DFT results

## Mg2GdAu in I4/mmm
PET-OMat-S (machine-learned potential) results
G_VRH: 22.75 GPa
modulus of elasticity (Hill average): 60.86 GPa
highest Γ-point phonon frequency of the simulation cell: 254.6 1/cm
ν_VRH: 0.338
longitudinal sound velocity v_l (polycrystalline): 3.424 km/s
polycrystalline transverse sound velocity: 1.695 km/s

## ordered Ga0.5Al0.5P0.5Sb0.5 in P3m1
DFT-LDA results
G_VRH: 36.78 GPa
modulus of elasticity (Hill average): 93.08 GPa
single-crystal elastic constant C11: 115.1 GPa
single-crystal elastic constant C12: 43.23 GPa
single-crystal elastic constant C13: 31.84 GPa
single-crystal elastic constant C33: 153.0 GPa

## Hg6STe5 in P3m1
Stillinger-Weber (force field) results
G_VRH: 15.45 GPa
modulus of elasticity (Hill average): 41.66 GPa
single-crystal elastic constant C11: 68.04 GPa
single-crystal elastic constant C12: 37.00 GPa
single-crystal elastic constant C13: 32.85 GPa
single-crystal elastic constant C33: 70.67 GPa

## ScSeF in C2/m
rev-vdW-DF2 results
G_VRH: 25.70 GPa
modulus of elasticity (Hill average): 68.93 GPa
ν_VRH: 0.341
hole eff. mass (directional harmonic avg.): 0.735 m0

## Hf4Ga2GeC in P-3m1
SevenNet-l3i5 (machine-learned potential) results
G_VRH: 38.44 GPa
modulus of elasticity (Hill average): 104.1 GPa
single-crystal elastic constant C11: 159.1 GPa
single-crystal elastic constant C12: 94.83 GPa
single-crystal elastic constant C13: 101.0 GPa
single-crystal elastic constant C33: 155.1 GPa

## ordered In0.75Al0.25As0.5Sb0.5 in P3m1
PET-OMAD-S (machine-learned potential) results
G_VRH: 21.57 GPa
modulus of elasticity (Hill average): 56.33 GPa
single-crystal elastic constant C11: 74.99 GPa
single-crystal elastic constant C12: 36.18 GPa
single-crystal elastic constant C13: 29.37 GPa
single-crystal elastic constant C33: 96.54 GPa

## CoPdNi5 in Imm2
EAM (force field) results
G_VRH: 65.95 GPa
modulus of elasticity (Hill average): 174.7 GPa
ν_VRH: 0.324
longitudinal sound velocity v_l (polycrystalline): 5.197 km/s
polycrystalline transverse sound velocity: 2.651 km/s
Θ_D (elastic): 390.7 K

## ZrAgGe in I4/mmm
PET-OMat-S (machine-learned potential) results
G_VRH: 55.36 GPa
modulus of elasticity (Hill average): 141.8 GPa
single-crystal elastic constant C11: 176.4 GPa
single-crystal elastic constant C12: 109.4 GPa
single-crystal elastic constant C13: 57.95 GPa
single-crystal elastic constant C33: 174.9 GPa

## Ba2SiSSe3 in P2_1/m
SevenNet-l3i5+D3(BJ) (machine-learned potential) results
G_VRH: 10.40 GPa
modulus of elasticity (Hill average): 28.04 GPa
ν_VRH: 0.348
longitudinal sound velocity v_l (polycrystalline): 3.078 km/s
polycrystalline transverse sound velocity: 1.487 km/s
Θ_D (elastic): 162.3 K

## ordered Mg0.25Hg0.75S0.25Se0.75 in P3m1
DFT-LDA results
G_VRH: 12.74 GPa
modulus of elasticity (Hill average): 35.94 GPa
single-crystal elastic constant C11: 94.36 GPa
single-crystal elastic constant C12: 64.97 GPa
single-crystal elastic constant C13: 50.61 GPa
single-crystal elastic constant C33: 85.16 GPa

## Ti5Ga6 in Cmmm
MACE-MPA-0 (machine-learned potential) results
G_VRH: 59.43 GPa
modulus of elasticity (Hill average): 153.0 GPa
ν_VRH: 0.287
longitudinal sound velocity v_l (polycrystalline): 5.630 km/s
polycrystalline transverse sound velocity: 3.076 km/s
Θ_D (elastic): 407.0 K

## Ac2SeTeH2 in P-3m1, cell parameters taken from Ac2SeTeF2
r²SCAN results
G_VRH: 37.36 GPa
modulus of elasticity (Hill average): 90.41 GPa
single-crystal elastic constant C11: 105.4 GPa
single-crystal elastic constant C12: 27.77 GPa
single-crystal elastic constant C13: 27.22 GPa

## ScZr4TiGe4 in P4/m
SevenNet-l3i5 (machine-learned potential) results
G_VRH: 46.21 GPa
modulus of elasticity (Hill average): 123.2 GPa
single-crystal elastic constant C11: 179.4 GPa
single-crystal elastic constant C12: 93.82 GPa
single-crystal elastic constant C13: 95.65 GPa
single-crystal elastic constant C33: 174.2 GPa

## Li2KAsI6 in R-3
MACE-MPA-0 (machine-learned potential) results
G_VRH: 5.23 GPa
modulus of elasticity (Hill average): 13.08 GPa
single-crystal elastic constant C11: 24.71 GPa
single-crystal elastic constant C12: 6.92 GPa
single-crystal elastic constant C13: 3.65 GPa
single-crystal elastic constant C33: 9.70 GPa

## Ta12AlSi5C6 in P-62m
PET-OMAD-S (machine-learned potential) results
G_VRH: 100.9 GPa
modulus of elasticity (Hill average): 260.1 GPa
single-crystal elastic constant C11: 290.1 GPa
single-crystal elastic constant C12: 126.9 GPa
single-crystal elastic constant C13: 179.4 GPa
single-crystal elastic constant C33: 307.1 GPa

## TiO2 in Fd-3m
r²SCAN results
G_VRH: 18.35 GPa
modulus of elasticity (Hill average): 51.86 GPa
ν_VRH: 0.413
longitudinal sound velocity v_l (polycrystalline): 8.221 km/s
polycrystalline transverse sound velocity: 3.171 km/s
experiment: TiO2 (P42/mnm): Poisson's ratio 0.28 (296 K, purity 99.6%, sample density 4.01 g/cm3); TiO2 (phase not stated): shear modulus 113 GPa (polycrystal, 298 K); TiO2 (rutile, P42/mnm): Young's modulus 290 GPa, longitudinal speed of sound 9.27 km/s (polycrystal), transverse speed of sound 5.04 km/s

## Bi2Te3 in C2/m
vdW-DF2 results
G_VRH: 9.75 GPa
modulus of elasticity (Hill average): 25.39 GPa
ν_VRH: 0.302
experiment: Bi2Te3 (R-3m): shear modulus 18 GPa (polycrystal, 300 K, resonant ultrasound), Young's modulus 32.4 GPa (single crystal, bulk, nanoindentation)

## mercury(II) sulfide in R3m
SOGGA results
G_VRH: 15.52 GPa
modulus of elasticity (Hill average): 42.96 GPa
single-crystal elastic constant C11: 84.83 GPa
single-crystal elastic constant C12: 54.60 GPa
single-crystal elastic constant C13: 45.92 GPa
single-crystal elastic constant C33: 94.24 GPa

## TaMoCo10 in R-3
EAM (force field) results
G_VRH: 47.94 GPa
modulus of elasticity (Hill average): 131.8 GPa
single-crystal elastic constant C11: 245.9 GPa
single-crystal elastic constant C12: 166.9 GPa
single-crystal elastic constant C13: 114.5 GPa
single-crystal elastic constant C33: 298.5 GPa

## NaZnPbSb in F-43m
GGA-PBEsol results
G_VRH: 4.70 GPa
modulus of elasticity (Hill average): 13.53 GPa
single-crystal elastic constant C11: 46.19 GPa
single-crystal elastic constant C12: 32.24 GPa
single-crystal elastic constant C44: 3.59 GPa
ν_VRH: 0.439

## MnNi7 in P-6m2
MACE-MPA-0 (machine-learned potential) results
G_VRH: 81.34 GPa
modulus of elasticity (Hill average): 213.2 GPa
single-crystal elastic constant C11: 314.3 GPa
single-crystal elastic constant C12: 148.3 GPa
single-crystal elastic constant C13: 105.9 GPa
single-crystal elastic constant C33: 340.6 GPa

## Fe2Sn in P-3m1
PET-OMat-S (machine-learned potential) results
G_VRH: 31.65 GPa
modulus of elasticity (Hill average): 85.06 GPa
single-crystal elastic constant C11: 152.2 GPa
single-crystal elastic constant C12: 57.46 GPa
single-crystal elastic constant C13: 52.77 GPa
single-crystal elastic constant C33: 189.1 GPa

## γ-palladous chloride in P2_1/c
r²SCAN+rVV10 results
G_VRH: 13.51 GPa
modulus of elasticity (Hill average): 34.96 GPa
ν_VRH: 0.294

## Sb2RuTiO6 in C2/m
MACE-MPA-0 (machine-learned potential) results
G_VRH: 34.36 GPa
modulus of elasticity (Hill average): 93.70 GPa
ν_VRH: 0.364
longitudinal sound velocity v_l (polycrystalline): 5.081 km/s
polycrystalline transverse sound velocity: 2.352 km/s
Θ_D (elastic): 334.9 K